Calculated properties

Crystal	Symmetry	Case	Theory	Result	experimental value
LiBO2 (lithium metaborate)	Cc	-	r²SCAN	bulk modulus 170 GPa	-
GeMoO4	I41md	-	r2SCAN+U	shear modulus 111 GPa; Young's modulus 289 GPa	-
BaTi(BO3)2 (barium titanium borate)	P-31c	-	r2SCAN+rVV10	volume 11.9 Å³/atom	BaTi(BO3)2 (R-3): volume 11.92 Å³/atom (diffraction)
Be13C5N2	I-4m2	(105) surface	r²SCAN	surface energy 1.66 J/m2	-